First-principles data

| Compound | Space group | System | Method | Remark | Result | measured |
|---|---|---|---|---|---|---|
| Al$_3$GaBAs$_5$ | R3m, no. 160 | (0001) biaxial strain, ε = -2.25% | PET-OMat-S (machine-learned potential) | without LO-TO splitting | highest optical phonon frequency at Γ 627 cm^-1 | - |
| GeP | P$\bar{3}$m1, no. 164 | using the SiP cell parameters | r2SCAN+rVV10 | - | mean nearest-neighbor separation 2.305 Å; mean bond length between the Ge site and its 4 nearest neighbours 2.339 Å | - |
| Zn$_2$CdSTe$_2$ | I$\bar{4}$m2, no. 119 | +3% strain applied along the [001] axis | TASK | - | calculated smallest direct gap 1.956 eV | - |
| GaTi$_4$C$_2$S | P$\bar{6}$m2, no. 187 | - | MACE-MPA-0 (machine-learned potential) | - | bulk modulus B 159 GPa | - |
| Pt$_3$TeS$_2$Se$_3$ | Cm, no. 8 | -3% strain applied along the [010] axis | r2SCAN+D3(BJ) | - | volume per atom 21 Å³/atom | - |
| M'-TaLuO$_4$ | - | (100) biaxial strain, ε = +1.2% | r2SCAN meta-GGA | - | static ε$_r$ 21 | unstrained TaLuO4 (M'-type fergusonite, P2/a, P2/c): static permittivity = 16.2 (ceramic, 300 K, infrared reflectivity fit) |
| AuAg$_2$Cs$_3$Cl$_6$ | C2/m, no. 12 | - | HSE06 hybrid DFT | - | ΔE$_f$ -1.3 eV per atom | - |
| HfSiC$_2$ | P6$_3$mc, no. 186 | - | PET-OMat-S (machine-learned potential) | - | Hill shear modulus 45.70 GPa; VRH-averaged elastic modulus E 125.0 GPa; second-order elastic constant C$_{11}$ 255.2 GPa; second-order elastic constant C$_{12}$ 89.44 GPa; second-order elastic constant C$_{13}$ 119.7 GPa; second-order elastic constant C$_{33}$ 244.2 GPa | - |